First-principles data

## Ba2ZrTiO6 (Fm-3m), +1.5% (001) biaxial strain
PBEsol results
calculated electronic band gap: 2.3 eV
experimental value: unstrained Ba2ZrTiO6 (alloy, Pm-3m): band gap 3.3 eV (diffuse reflectance)

## WMoN2 (Pmm2), -2% (100) biaxial strain
optB86b-vdW results
volume per atom: 10 Å^3/atom

## InGaPAs (P3m1), -0.5% (11-20) biaxial strain
PBEsol results
remark: without LO-TO splitting
highest phonon wavenumber at q = 0 (without LO–TO splitting): 342 cm-1

## LiLa2FeO6 (R-3), +1.2% (0001) biaxial strain
CHGNet 0.3.0 (machine-learned potential) results
volume per atom: 12 Å^3/atom

## cubic PbTiO3, at p = 6 GPa
PW91 results
calculated electronic band gap: 1.6 eV

## B2NP (P-6m2)
HSE06 results
calculated electronic band gap: 0.8 eV

## NbW2CN2 (P-6m2), -1.2% uniaxial strain along [0001]
PBEsol results
average DOS within approximately ±0.2 eV of the Fermi level: 0.275 states/eV per atom

## Pt3SeS5 (P3m1), +1.5% biaxial strain in the (0001) plane
LDA results
remark: doubtful
average DOS within approximately ±0.2 eV of the Fermi level: 0.111 states/eV per atom

## Ti4GeSi7 (C2), uniaxial [001] strain of +3%
PBEsol results
volume per atom: 14 Å^3/atom

## Sr2HfZrO6 (I4/m), -0.5% biaxial strain in the (001) plane
PBE results
hole conductivity effective mass (directional harmonic mean): 2.333 m_e
E(ε) − E(0): 0.746 meV per atom
mean in-plane normal stress in the tension-positive convention: -1.434 GPa

## RhCoAl2 (P4/mmm)
PBE results
average DOS within approximately ±0.2 eV of the Fermi level: 0.346 states/eV per atom
mean Fermi speed: 3.676 10⁵ m/s
spin polarization P close to the Fermi level: 25.23 %
largest local spin magnetic moment μ_spin: 0.267 Bohr magnetons

## Zr2SeTe3 (P3m1), +0.5% (0001) biaxial strain
rev-vdW-DF2 results
cell length a: 3.873 Å
lattice parameter c: 13.54 Å
density ρ: 6.085 g/cc
average nearest-neighbor distance: 2.854 Å
shortest bond length from Zr to its first coordination sphere: 2.716 Å
d_max from Zr to its first coordination shell: 2.957 Å

## NaLiZr4O8 (F-43m)
AM05 results
remark: doubtful: it includes the strain energy of another functional's geometry
heat of formation: -3.0 eV atom⁻¹

## antiperovskite Mn3GaC, FM
PBE results
magnetic moment per atom: 0.8 μB/atom
experimental value: Mn3GaC (cubic perovskite, Pm-3m): saturation moment per atom 0.852 μB (ferromagnetic cubic phase)

## TaNbP2 (Pmm2), 12% unlike-species pairs, Pmm2 ordering
PBE results
heat of formation: -1.0 eV atom⁻¹

## WVS4 (P-6m2)
PBE+D3(BJ) results
cell length a: 3.147 Å
lattice parameter c: 11.86 Å
density ρ: 5.930 g/cc
average nearest-neighbor distance: 2.374 Å

## Ga2Al2Se3S (P3m1), at 3 GPa
PBE+D3(BJ) results
cell length a: 3.645 Å
lattice parameter c: 30.58 Å
density ρ: 4.364 g/cc
average nearest-neighbor distance: 2.397 Å
shortest bond length from Ga to its first coordination sphere: 2.409 Å
d_max from Ga to its first coordination shell: 2.431 Å

## Si7Ge3Sn4 (R3m), +2% (10-10) biaxial strain
PBEsol results
volume per atom: 25 Å^3/atom

## Cd3ZnS4 (P-43m)
PBEsol results
Voigt-Reuss-Hill Poisson ratio ν_VRH: 0.357
longitudinal sound speed in the polycrystalline material: 4.430 km s⁻¹
polycrystalline transverse sound velocity: 2.089 km s⁻¹
θD from the mean sound velocity: 245.1 K

## InP (P63mc), lattice fixed to that of InAs
HSE06 results
calculated electronic band gap: 0.7 eV
experimental value: InP (P63mc): band gap 1.42 eV (nanostructure, 300 K, photoluminescence)

## MgZn2O3 (P63mc), +2.4% uniaxial strain along [1-100], other dimensions held
rigid-ion Morse (force field) results
E(ε) − E(0): 4.082 meV per atom
axial stress under uniaxial loading (tensile positive): 4.574 GPa

## CsK (Pm-3m), -2% (001) biaxial strain
PET-OMat-S (machine-learned potential) results
E(ε) − E(0): -0.766 meV per atom
mean in-plane normal stress in the tension-positive convention: 0.023 GPa

## PtGa4 (Ccce)
optB88-vdW results
average DOS within approximately ±0.2 eV of the Fermi level: 0.356 states/eV per atom

## VFeO3 (R-3)
PBE+U results
volume per atom: 11 Å^3/atom

## graphite (C) (P63/mmc), -0.8% (0001) biaxial strain
rev-vdW-DF2 results
E(ε) − E(0): 4.561 meV per atom
mean in-plane normal stress in the tension-positive convention: -10.38 GPa

## rutile VO2 (P42/mnm)
HSEsol results
largest local spin magnetic moment μ_spin: 0.844 Bohr magnetons

## CaPbTi2O5S (Amm2), at p = 2.5 GPa
r2SCAN+rVV10 results
volume per atom: 14 Å^3/atom

## YLuCl6, isolated sheet, in-plane strain: +1.5%, biaxial
PBE results
E(ε) − E(0): 0.993 meV per atom
average in-plane stress σ2D (+ tensile, − compressive): 0.392 N/m

## GeSi3 (P3m1), biaxially strained by +2.4% in the (0001) plane, cell otherwise fixed
PBE results
hole conductivity effective mass (directional harmonic mean): 0.165 m_e
E(ε) − E(0): 15.44 meV per atom
mean in-plane normal stress in the tension-positive convention: 4.604 GPa

## Ba2ZnMoO6 (Fm-3m), -1.5% biaxial strain in the (001) plane
MACE-MPA-0 (machine-learned potential) results
E(ε) − E(0): 2.476 meV per atom
mean in-plane normal stress in the tension-positive convention: -2.021 GPa

## Mo2SSe3 (P3m1)
LDA results
remark: doubtful: it includes the strain energy of another functional's geometry
heat of formation: -0.8 eV atom⁻¹

## Zr3Mo3Bi2 (R32)
WC results
calculated electronic band gap: 0.0 eV